Computed values

copper, (111) surface plane, 12.6 Å slab by RPBE (remark: doubtful: it includes the strain energy of another functional's geometry) -> surface energy 1.1 J/m2; vs lab value: Cu (Fm-3m): mean surface energy 1.65 J/m² (solid-vapor)
InSc2N3 (P3m1), (11-20) surface, 5.2 Å film by PBE (remark: doubtful: it includes the strain energy of another functional's geometry) -> surface energy 1.6 J/m2
rhombohedral NaYbS₂ (R3̄m, no. 166) by r²SCAN -> volume 22 Å³/atom; vs lab value: volume 22.07 Å³/atom (diffraction)
trigonal Au₂Cu (P3̄m1, no. 164), (0001) surface plane, 6.7 Å slab by PET-MAD-S 1.6 (machine-learned potential) -> surface energy 0.7 J/m2
B4N2PAs (P3m1), (11-20) surface, 5.9 Å film by LDA (remark: doubtful: it includes the strain energy of another functional's geometry) -> surface energy -0.8 J/m2
platinum diselenide, atomically thin sheet by LDA -> ionization energy 6.1 eV
CoNiB2 (Amm2), (110) surface, 4.1 Å film by PBEsol -> mean distance to the nearest neighbour 1.886 Å, distance between the film's outermost nuclei 2.931 Å, shortest distance between two atoms 1.768 Å
trigonal ZrSnS₃Se (P3m1, no. 156), substitutional nitrogen on the selenium site, 1-in-4 replacement by PBE+D3(BJ) -> net spin moment of the cell 1 μB, largest spin moment on one atom 0.503 μB
potassium hexafluororhodate(IV), (101̄0) thin film, ≈10 Å thick, K → Na substitution at the outermost K sites by r²SCAN (remark: doubtful: the run may have ended in a false, metastable or unconverged electronic or spin state) -> largest spin moment on one atom 0.541 μB
cubic ordered Sn₀.₂₅Si₀.₇₅C (P4̄3m, no. 215), neutral tin-on-silicon antisite, supercell size: 64 atoms by r²SCAN -> mean outward shift of the defect site's first shell of neighbours 0.212 Å, largest shift of a host atom 0.212 Å
monoclinic HfVSe₄ (P2₁/c, no. 14), (001) surface plane, 11.9 Å slab by r²SCAN -> net magnetic moment 0.2 μB/atom
orthorhombic nickel monosilicide (Pmmn, no. 59), (010) surface plane, 8.2 Å slab by PET-OMat-S (machine-learned potential) -> surface energy 1.7 J/m2